formula; space group; system; theory; remark; result; lab value
YTiTaO6; P-31c; -; vdW-DF-cx; -; calculated electronic band gap 3.4 eV; -
Sr3As2; R-3c; -; DFT (r2SCAN); -; calculated electronic band gap 1.3 eV; -
TaNbS; P4mm; -; vdW-DF-cx; -; calculated electronic band gap 0.0 eV; -
tetragonal ordered AlAs0.75Sb0.25; I-42m; -; DFT (PBEsol); doubtful; "average high-frequency dielectric constant 10.44; directionally averaged long-wavelength refractive index 3.232"; -
orthorhombic Li2CdSiSe2Te2; Fmm2; -; DFT (r2SCAN); -; incompressibility 33 GPa; -
Li2CdIn; F-43m; -; DFT (LDA); without LO-TO splitting; highest phonon wavenumber at q = 0 (without LO–TO splitting) 331 1/cm; -
orthorhombic NbRu2Al6; Fmmm; -; DFT (PBEsol); -; cell volume per atom 15 Å3/atom; -
orthorhombic Co6AgAl2; Fmmm; -; DFT (PBEsol); -; cell volume per atom 12 Å3/atom; -
tetragonal La2Pt2In; P4/mbm; -; SevenNet-0 (machine-learned potential); -; incompressibility 81 GPa; -
rhombohedral lanthanum lutetium oxide (LaLuO3); R-3c; -; DFT (PBEsol); without LO-TO splitting; highest phonon wavenumber at q = 0 (without LO–TO splitting) 654 1/cm; -
tetragonal Sc2LiGa2; P4/mbm; -; BEEF-vdW; -; cell volume per atom 19 Å3/atom; -
trigonal Gd2CN2O2; P-3m1; under biaxial strain of +1.6% in the (0001) plane; optB86b-vdW+U+SOC; -; "largest on-site spin moment 6.803 μ_B; maximum on-site orbital magnetic moment (absolute value) 0.008 μ_B"; -
tetragonal copper aluminum sulfide (CuAlS2); P4_2/m; keeping the CuAlSe2 lattice; hybrid DFT (HSE06); doubtful: a control may not isolate what it is meant to, or may not be quite as described; effective mass of electrons 0.75 mₑ; unstrained CuAlS2 (I-42d): electron mass = 0.12 m_e (single crystal, exciton reflectivity analysis)
tetragonal ordered Ba3Mg0.5Hg0.5; I4/mmm; -; PET-OMat-S (machine-learned potential); -; "elastic stiffness constant C44 8.00 GPa; VRH Poisson's ratio 0.228; longitudinal sound speed in the polycrystalline material 2.196 km s⁻¹; transverse wave speed cT in a polycrystalline solid 1.304 km s⁻¹; Debye characteristic temperature from elastic data 115.1 K"; -
ScRhSnAl4; P4/mmm; on the lattice of ScRhGaAl4; hybrid DFT (HSE06); -; "elastic stiffness constant C33 257.5 GPa; elastic stiffness constant C44 49.93 GPa; VRH Poisson's ratio 0.288; longitudinal sound speed in the polycrystalline material 6.490 km s⁻¹; transverse wave speed cT in a polycrystalline solid 3.538 km s⁻¹; Debye characteristic temperature from elastic data 459.2 K"; -
D022 TaPd3; I4/mmm; -; DFT (r2SCAN); -; cell volume per atom 15 Å3/atom; volume = 15.01 Å³/atom (diffraction)
trigonal NaBaVF6; P312; -; DFT (LDA); -; lowest zone-centre optic mode frequency (negative when imaginary) -39.60 1/cm; -
orthorhombic VB4; Immm; keeping the MnB4 lattice; TM; -; density of states N(E) averaged over approximately EF ± 0.2 eV 0.293 states/eV per atom; -
Y2Ru2O7; Fd-3m; -; DFT (r2SCAN); -; "density of states N(E) averaged over approximately EF ± 0.4 eV 0.241 states/eV per atom; spin polarization around the Fermi energy -94.21 %; largest on-site spin moment 1.604 μ_B"; ordered moment = 1.36 μB (cubic pyrochlore, for Ru, neutron powder diffraction)
monoclinic NiC2N2SeS; Cm; parallel spin configuration; r²SCAN+rVV10; -; magnetic moment per atom 0.3 μB/atom; -
orthorhombic AgSbSe; Pnma; uniaxial ε_[001] = +1.6%, ε⊥ = 0; B3LYP; doubtful: the run may have ended in a false, metastable or unconverged electronic or spin state; calculated electronic band gap 0.3 eV; -
O3-NaCoO2; R-3m; +1% uniaxial strain along [1-100]; DFT (PBEsol); doubtful; static k value 11; -
orthorhombic PtSi4; Ccce; external pressure of 7.5 GPa; DFT (LDA); -; calculated electronic band gap 0.0 eV; -
Ga2SnGeO7; Cm; on the lattice of In2SnGeO7; hybrid DFT (HSE06); -; "mean NN distance 1.861 Å; ⟨dNN⟩ (Ga site, 6-fold coordination) 2.201 Å"; -
triclinic MnZnF4; P-1; -; DFT (PBEsol); not the ground state; magnetic moment per atom 0.8 μB/atom; -
monoclinic C8H4N2S2; P2_1/c; external pressure of 4 GPa; rVV10; -; effective mass of electrons 3.66 mₑ; -
AlB2-type zirconium diboride; -; uniaxially strained by -2% along [1-100]; HSEsol; -; cell volume per atom 10 Å3/atom; unstrained ZrB2 (P6/mmm): volume = 10.18 Å³/atom (diffraction)
trigonal Ga2AlNP2; P3m1; -; SevenNet-0 (machine-learned potential); without LO-TO splitting; highest phonon wavenumber at q = 0 (without LO–TO splitting) 610 1/cm; -
BeMnSe2; I-42d; -; DFT (LDA); -; effective mass of electrons 2.04 mₑ; -
tetragonal Ta2W2Co; I4/mmm; -; DFT (LDA); "not the ground state; doubtful"; cell volume per atom 15 Å3/atom; -
In4GaSb2As3; Cm; -0.5% biaxial strain in the (100) plane; hybrid DFT (HSE06); -; calculated minimum vertical band gap 0.209 eV; -
tetragonal RhCuSn3; I4mm; -; PET-OMat-S (machine-learned potential); without LO-TO splitting; highest phonon wavenumber at q = 0 (without LO–TO splitting) 157 1/cm; -